Q: What does r²SCAN give for Zr substituting for U in USi3 (space group Pm-3m) (1 in 8)?
A: The density of states within about 0.4 eV of the Fermi energy is 0.690 states/eV per atom.

Task: estimate the HSE result for Zr3Ni8Al (space group Cm, monoclinic).
Answer: density of states within about 0.4 eV of the Fermi energy 0.496 states/eV per atom

Q: What does GGA-PBEsol give for substitutional calcium on the gadolinium site (Ca_Gd) in Mg3Gd (space group Fm-3m, cubic) (1 in 8) (remark: not the ground state; doubtful)?
A: The density of states within about 0.4 eV of the Fermi energy is 1.239 states/eV per atom.

Experimentally, ZnV2O4 (I41/amd) has an ordered moment of 0.65 μB (for V, 1.8 K, neutron powder diffraction).
Task: estimate the HSE result for ZnV2O4 (space group I4_1/amd, tetragonal) (remark: not the ground state).
Answer: density of states within about 0.4 eV of the Fermi energy 0.005 states/eV per atom and maximum local spin moment 1.660 μB

Q: What does GGA-PBEsol give for Ge substituting for C in Sc2C (space group P-3m1) (11.1% Ge)?
A: The density of states within about 0.4 eV of the Fermi energy is 0.851 states/eV per atom.

Task: estimate the HSE12 result for substitutional ruthenium on the rhodium site (Ru_Rh) in RhIn2 (space group P4/mmm, tetragonal) (1 in 8).
Answer: density of states within about 0.4 eV of the Fermi energy 0.362 states/eV per atom

Q: What does HSE give for substitutional sodium on the strontium site (Na_Sr) in Ba2SrTaO6 (space group P2_1/c, monoclinic) (1 in 4)?
A: The density of states within about 0.4 eV of the Fermi energy is 0.634 states/eV per atom.

Q: What does HSE give for CaAg4Sb (space group F-43m)?
A: The density of states within about 0.4 eV of the Fermi energy is 0.340 states/eV per atom.

Task: estimate the r²SCAN+SOC result for a neutral yttrium monovacancy (V_Y) (site 1 of 2) in Y6InTe5 (space group C2/m, monoclinic) (36-atom cell).
Answer: density of states within about 0.4 eV of the Fermi energy 0.357 states/eV per atom

Task: estimate the r²SCAN+D3(BJ) result for CuSnO3 (space group Pmma, orthorhombic).
Answer: density of states within about 0.4 eV of the Fermi energy 0.241 states/eV per atom, degree of spin polarisation around EF -93.72 % and maximum local spin moment 0.672 μB

Task: estimate the GGA-PBEsol result for substitutional arsenic on the germanium site (As_Ge) (4-fold site) in BaIrGe3 (space group I4mm, tetragonal) (1 in 15).
Answer: density of states within about 0.4 eV of the Fermi energy 0.359 states/eV per atom

Task: estimate the BEEF-vdW result for Sc3ZrSn2N2 (space group P3m1, trigonal).
Answer: density of states within about 0.4 eV of the Fermi energy 0.401 states/eV per atom

Task: estimate the HSEsol result for substitutional tantalum on the yttrium site (Ta_Y) (20-fold site) in YCuAl2 (space group C2/m, monoclinic) (1 in 9).
Answer: density of states within about 0.4 eV of the Fermi energy 0.390 states/eV per atom

Task: estimate the r²SCAN+rVV10 result for MoVSe2Te2 (space group P3m1, trigonal).
Answer: density of states within about 0.4 eV of the Fermi energy 0.228 states/eV per atom, degree of spin polarisation around EF 14.53 % and maximum local spin moment 1.126 μB

Task: estimate the GGA-PBEsol result for a neutral interstitial carbon atom (C_i) in HfMoSi (space group Pnma, orthorhombic) (24-atom cell).
Answer: density of states within about 0.4 eV of the Fermi energy 0.490 states/eV per atom

Q: What does mBEEF give for substitutional phosphorus on the carbon site (P_C) (site 3 of 3) in Hf4NbC5 (space group R-3m, rhombohedral) (1 in 20)?
A: The density of states within about 0.4 eV of the Fermi energy is 0.205 states/eV per atom.

Q: What does r²SCAN give for 3R-TaSe2 (space group R3m)?
A: The density of states within about 0.4 eV of the Fermi energy is 0.627 states/eV per atom.

Q: What does HISS give for ordered In0.5Ga0.5S (space group I4/mcm, tetragonal) (remark: doubtful: the average over energy may be far from the value at the Fermi level itself, and can even change the other way)?
A: The density of states within about 0.4 eV of the Fermi energy is 0.035 states/eV per atom.

Q: What does r²SCAN give for a neutral scandium monovacancy (v_Sc) in ScV3B8 (space group P6/mmm, hexagonal) (48-atom cell)?
A: The density of states within about 0.4 eV of the Fermi energy is 0.301 states/eV per atom.

Q: What does rev-vdW-DF2 give for substitutional antimony on the tellurium site (Sb_Te) (site 2 of 4) in Hf3ZrSe4Te4 (space group P3m1, trigonal) (1 in 12)?
A: The density of states within about 0.4 eV of the Fermi energy is 0.297 states/eV per atom.

Task: estimate the GGA-PBEsol result for a neutral silver monovacancy (V_Ag) in Co5NiAgCu (space group P2, monoclinic) (32-atom cell).
Answer: density of states within about 0.4 eV of the Fermi energy 1.194 states/eV per atom, degree of spin polarisation around EF -72.00 %, net spin magnetization integrated over the cell 36.43 μB and maximum local spin moment 1.840 μB

Q: What does GGA-PBEsol give for substitutional boron on the silicon site (B_Si) (site 4 of 5) in Ge2Si5C (space group Cm, monoclinic) (1 in 30)?
A: The density of states within about 0.4 eV of the Fermi energy is 0.118 states/eV per atom.

Task: estimate the r²SCAN+rVV10 result for Ti3AgCu4 (space group Pmm2, orthorhombic).
Answer: density of states within about 0.4 eV of the Fermi energy 0.739 states/eV per atom

Task: estimate the r²SCAN+D3(BJ)-ATM+SOC result for substitutional iodine on the selenium site (I_Se) in ordered YTe0.5Se0.5 (space group P6_3/mmc, hexagonal) (1 in 8).
Answer: density of states within about 0.4 eV of the Fermi energy 0.405 states/eV per atom

Task: estimate the SOGGA result for Sc3Ir2Cu (space group P2/m, monoclinic).
Answer: density of states within about 0.4 eV of the Fermi energy 0.533 states/eV per atom

Task: estimate the r²SCAN+rVV10 result for substitutional bromine on the sulfur site (Br_S) (next to 1 Ag, 2 In and 1 Sn) in AgIn3Sn2S8 (space group R3m, rhombohedral) (1 in 16) (remark: doubtful: the average over energy may be far from the value at the Fermi level itself, and can even change the other way).
Answer: density of states within about 0.4 eV of the Fermi energy 0.068 states/eV per atom

Q: What does r²SCAN give for substitutional copper on the silver site (Cu_Ag) in MgY2Ag (space group Fm-3m, cubic) (1 in 8)?
A: The density of states within about 0.4 eV of the Fermi energy is 0.886 states/eV per atom.

Task: estimate the BEEF-vdW result for LaY2Fe8Ni (space group R3m) (remark: doubtful: the average over energy may be far from the value at the Fermi level itself, and can even change the other way).
Answer: density of states within about 0.4 eV of the Fermi energy 1.003 states/eV per atom

Q: What does TPSS give for substitutional germanium on the manganese site (Ge_Mn) in MnAl6 (space group Cmcm, orthorhombic) (1 in 6)?
A: The density of states within about 0.4 eV of the Fermi energy is 0.379 states/eV per atom.

Task: estimate the LAK result for WPt5 (space group R32, rhombohedral).
Answer: density of states within about 0.4 eV of the Fermi energy 0.796 states/eV per atom

Q: What does LDA give for Li substituting for Cd in CdSnAsSb (space group R3m) (1 in 7)?
A: The density of states within about 0.4 eV of the Fermi energy is 0.219 states/eV per atom.

Q: What does r²SCAN give for Mg2RhIn3 (space group Pmma, orthorhombic)?
A: The density of states within about 0.4 eV of the Fermi energy is 0.314 states/eV per atom.